At the r2SCAN level, a neutral zinc vacancy (VZn) (site 3 of 4) in Zn8MoTa3 (P3m1) (36-atom cell) shows a density of electronic states g(E) within roughly 0.4 eV on either side of the Fermi level of 0.436 states/eV per atom. According to PBEsol, Zn2Au2MgSr (P-3m1) has a compression modulus of 66 GPa. At the r2SCAN level, InIr7 (Fm-3m) shows a density of electronic states g(E) within roughly 0.4 eV on either side of the Fermi level of 0.753 states/eV per atom. According to MACE-MPA-0 (machine-learned potential), Ag4PtRh4Pd3 (Cm) has an aggregate shear-wave velocity VS of 2.162 km s⁻¹ and a θD^el of 288.0 K. At the r²SCAN+SOC level, the (001) face of Al2AuCa (Cmcm) (14.0 Å film) (remark: doubtful: it includes the strain energy of another functional's geometry) shows a surface energy per unit area of 1.38 J/m^2. According to HSE06, TaZr5Si4 (P4/m) has a density of electronic states g(E) within roughly 0.4 eV on either side of the Fermi level of 0.499 states/eV per atom. At the r2SCAN level, SnY2La2GeO (Cmcm) shows a density of electronic states g(E) within roughly 0.4 eV on either side of the Fermi level of 0.758 states/eV per atom and an E_mix (ref. La2Y2Sn2O and La2Y2Ge2O, both I4/mmm) of 12.37 meV atom⁻¹. At the PBEsol level, HfGe (Cmcm) shows a formation energy of -0.71 eV atom⁻¹. In experiments on Cd4NaP3 (R-3m), the band gap is 1.0 eV (nanostructure, diffuse reflectance). According to r2SCAN, the (11-20) face of Cd4NaP3 (R-3m) (10.8 Å film) has a theoretical band-gap energy of 0.43 eV. Experimentally, undoped InYBa2Se5 (Cmc21) has a band gap of 2.31 eV (powder, diffuse reflectance). At the HISS level, an arsenic-on-selenium substitution (AsSe) (next to 1 Y) in InYBa2Se5 (P21) (1 in 20) (remark: doubtful) shows a theoretical largest eigenvalue gap in the neighborhood of the Fermi level of 1.299 eV. According to PBEsol, the (11-20) face of AlGaBa (P-6m2) (4.4 Å film) has a theoretical band-gap energy of 0.00 eV. At the EAM (force field) level, PdCo6Fe (P3m1) shows a V/N of 11.7 Å³/atom. At the r2SCAN level, the (10-11) face of Ni6TiGe6 (P6/mmm) (3.8 Å film) shows an E_vac − EF of 4.72 eV. At the LDA level, the (11-20) face of ordered InP0.6As0.4 (R-3m) (5.8 Å film) shows an E_vac − EF of 4.67 eV. At the PET-OMAD-S (machine-learned potential) level, PbSnGa6Pt4Ba4 (P1) shows an aggregate shear-wave velocity VS of 1.656 km s⁻¹ and a θD^el of 191.2 K. At the PBEsol+DMFT level, an osmium-on-ruthenium substitution (OsRu) in Sn2Ru (I4/mcm) (25% Os) shows a highest long-lived on-site d-electron moment in the paramagnetic (PM) phase of 0.154 μ_B and an instantaneous d-shell moment (maximum over sites) of 1.456 μ_B. At the HSE06 level, a calcium-on-zirconium substitution (CaZr) in monoclinic ZrO2 (1 in 8) (remark: doubtful: it includes the strain energy of another functional's geometry) shows a substitution energy of 7.39 eV. According to PBEsol, a tungsten-on-hafnium substitution (WHf) in Ru3Zr2Hf (P4/mmm) (1 in 4) has a density of electronic states g(E) within roughly 0.4 eV on either side of the Fermi level of 0.550 states/eV per atom. According to HSE06, the (010) surface of Ba2YS3 (C2/m) (6.3 Å film) has a density of electronic states g(E) within roughly 0.2 eV on either side of the Fermi level of 0.310 states/eV per atom. At the PBEsol level, the (101) face of Cu4Au (I4/mmm) (10.7 Å film) shows a density of electronic states g(E) within roughly 0.2 eV on either side of the Fermi level of 0.316 states/eV per atom. According to HSE06, the (010) face of perovskite InBiO3 (Pna21) (11.3 Å film) has a theoretical band-gap energy of 3.72 eV. According to PBEsol, the (100) face of Al5Mn2Sc (I4/mmm) (5.9 Å film) has a surface energy per unit area of 1.89 J/m^2. At the SevenNet-l3i5 (machine-learned potential) level, NiCoSc4Mg4 (Cmmm) shows a G_Hill of 19.72 GPa, an E_VRH of 52.95 GPa, a max. Γ phonon freq. (computed cell) of 251.0 cm-1, an E_mix (ref. Mg2Sc2Co and Mg2Sc2Ni, both I4/mmm) of -5.262 meV atom⁻¹, a ν_VRH of 0.342 and an isotropic aggregate VP of 5.021 km s⁻¹. According to LDA, the (010) surface of HfCoSi (Pnma) (3.8 Å film) has an E_vac − EF of 4.42 eV.